Calculated properties

CaGa2O4 (Cmcm)
functional: r²SCAN
volume: 10.4 Å³/atom
measured: CaGa2O4 (P21/c): volume 13.29 Å³/atom (diffraction)

MgCdHg3S5 (R3m), biaxially strained by -3% in the (10-10) plane
functional: PET-MAD-S 1.6 (machine-learned potential)
volume: 24.6 Å³/atom

In2Al2NP3 (Pmm2), -1.5% uniaxial deformation along [010]
functional: GFN1-xTB (tight binding)
volume: 21.0 Å³/atom

zinc silicon nitride (R-3m), +2.4% uniaxial deformation along [0001]
functional: PET-MAD-S 1.6 (machine-learned potential)
volume: 8.7 Å³/atom

B2NP (P-4m2), under 6 GPa
functional: PET-OMAD-S (machine-learned potential)
volume: 8.4 Å³/atom

CsRbCaBr4 (I4mm)
functional: r²SCAN
volume: 40.4 Å³/atom

Y3Cd2Ag (P4/mmm)
functional: PET-MAD-S 1.6 (machine-learned potential)
volume: 25.3 Å³/atom

Ag2SiSe2Te (Cmc21)
functional: PBEsol
volume: 25.8 Å³/atom

aluminum niobate (F-43m)
functional: r²SCAN+D3(BJ)-ATM
volume: 23.5 Å³/atom

In3Al2P4Bi (R3m)
functional: WC
volume: 26.0 Å³/atom

LaPtGa (P63/mmc)
functional: PBEsol
volume: 21.8 Å³/atom

Pt7Ni (Fm-3m)
functional: LDA
volume: 14.4 Å³/atom

Cs3CuF6 (P-1), under 2 GPa
functional: HISS
volume: 19.5 Å³/atom

SrPb5Se6 (C2/m), at 1.5 GPa
functional: r²SCAN
volume: 29.0 Å³/atom

Mo3Ru (P2/m)
functional: PBEsol
volume: 14.9 Å³/atom

BaSrAl4O8 (P-31m)
functional: rMS-RPBEl
volume: 14.1 Å³/atom